Within vdW-DF3-opt2, TbN [Fm-3m] is found to have an elastic stiffness coefficient c33 of 360 GPa, an elastic stiffness coefficient c44 of 119 GPa and an elastic stiffness coefficient c66 of 119 GPa.

Within vdW-DF2, scandium aluminate perovskite is found to have a ΔH_f of -3.59 eV per atom.

Experimentally, InSb (F-43m) has a band gap of 0.16 eV. Within r2SCAN0, indium(III) antimonide is found to have a computed E_gap of 1.20 eV.

Within r2SCAN0, Ti2GaN [P6_3/mmc, no. 194] is found to have an elastic stiffness coefficient c33 of 336 GPa, an elastic stiffness coefficient c44 of 137 GPa and an elastic stiffness coefficient c66 of 140 GPa.

TeI4 [I41/amd] (on the r2SCAN+rVV10 structure) was studied in LAK, where its computed E_g^dir equals 1.88 eV.

Within HSE06+D3, Ba3Dy2P4S16 [Pbcn, no. 60] (remark: 4f levels left out) is found to have a computed E_gap of 3.35 eV.

Experiment gives LiYF4 (I41/a) a band gap of 10.3 eV (scheelite, single crystal). LiYF4 [I41/a] was studied in DFT-r2SCAN, where its computed E_g^dir equals 8.95 eV.

Pb3Bi(PO4)3 [Cc] was studied in vdW-DF2, where its ΔH_f equals -2.04 eV per atom.

δ-cesium lead triiodide (using the r2SCAN-rVV10 relaxed structure) was studied in GLLB-SC, where its computed E_gap equals 4.10 eV.

As measured, Ge3N4 (Fd-3m) has a bulk modulus of 296 GPa (γ). γ-germanium(IV) nitride [Fd-3m, no. 227] was studied in AM05, where its incompressibility equals 233 GPa.

Within DFT-r2SCAN, alpha-VIr is found to have a ΔH_f of -0.61 eV per atom.

In experiments on VOCl (Pmmn), the band gap is 2.0 eV (orthorhombic layered oxyhalide (FeOCl type), optical absorption). Within HISS, vanadium(III) oxide chloride [Pmmn, no. 59] (structure optimized with r2SCAN+rVV10+U) is found to have a computed E_gap of 4.37 eV.

In the lab, MgS (Fm-3m) shows a refractive index of 2.271 (at 589 nm, 298 K). rock-salt magnesium sulphide was studied in BLYP (remark: of the electrons alone, at long wavelengths), where its refractive index equals 2.28 and its birefringence magnitude equals 0.000.

Measurements on FeNi3 (Pm-3m) find a volume of 11.14 Å³/atom (diffraction). L12 FeNi3 [Pm-3m, no. 221] was studied in vdW-DF-cx, where its volume equals 10.7 Å3/atom.

As measured, Bi12TiO20 (I23) has a volume of 16.09 Å³/atom (293 K, diffraction). Bi12TiO20 [I23, no. 197] was studied in rVV10, where its volume equals 16.6 Å3/atom.

As measured, Y2Ti2O7 (Fd-3m) has a formation enthalpy of -3870 kJ/mol (powder, 298.15 K, oxide melt solution calorimetry). pyrochlore Y2Ti2O7 [Fd-3m] was studied in vdW-DF-cx, where its ΔH_f equals -3.50 eV per atom.

Within RPBE, rutile nickel(II) fluoride [P4_2/mnm, no. 136] (remark: in its own antiferromagnetic order) is found to have a magnetization M of 0.00 Bohr magnetons per atom.

As measured, ZnSe (F-43m) has a zone-centre LO phonon of 250 cm⁻¹ (300 K, Raman). Within PBE+D3, zinc-blende ZnSe [F-43m] is found to have a frequency of the highest optical mode at Γ with LO–TO splitting of 247 cm-1 and a wavenumber of the LO mode at the zone centre of 247 cm-1.

When Ba (Im-3m) is measured, a = 5.013 Å (bcc, 299 K). Ba [Im-3m] was studied in MS2, where its lattice parameter a equals 5.030 angstrom.

Experimentally, PbMoO4 (I41/a) has a formation enthalpy of -1051.9 kJ/mol (wulfenite, 298.15 K). Within r2SCAN+rVV10, corrected for spin-orbit coupling, scheelite-type lead(II) molybdate is found to have a ΔH_f of -1.94 eV per atom.

In experiments on CaTiSiO5 (C2/c), the bulk modulus is 131.4 GPa (titanite structure, A2/a, isothermal, high-pressure phase, fit to data above 3.6 GPa, K' fixed at 4, high-pressure X-ray diffraction). titanite (calcium titanium silicate) [C2/c, no. 15] was studied in PBE, Reuss's bound, as under hydrostatic pressure, where its incompressibility equals 116 GPa.

Within BLYP, witherite (BaCO3) [Pnma] is found to have a computed E_gap of 4.44 eV.

In experiments on Lu5Ge3 (P63/mcm), the formation enthalpy is -745 kJ/mol (give or take 0.023, at 298 K). Lu5Ge3 [P6_3/mcm, no. 193] was studied in DFT (LDA), where its ΔH_f equals -0.83 eV per atom.

In experiments on Mg2Pb (Fm-3m), the bulk modulus is 38.6 GPa (Voigt average from measured stiffnesses). antifluorite magnesium plumbide was studied in DFT-PBEsol, where its incompressibility equals 39 GPa.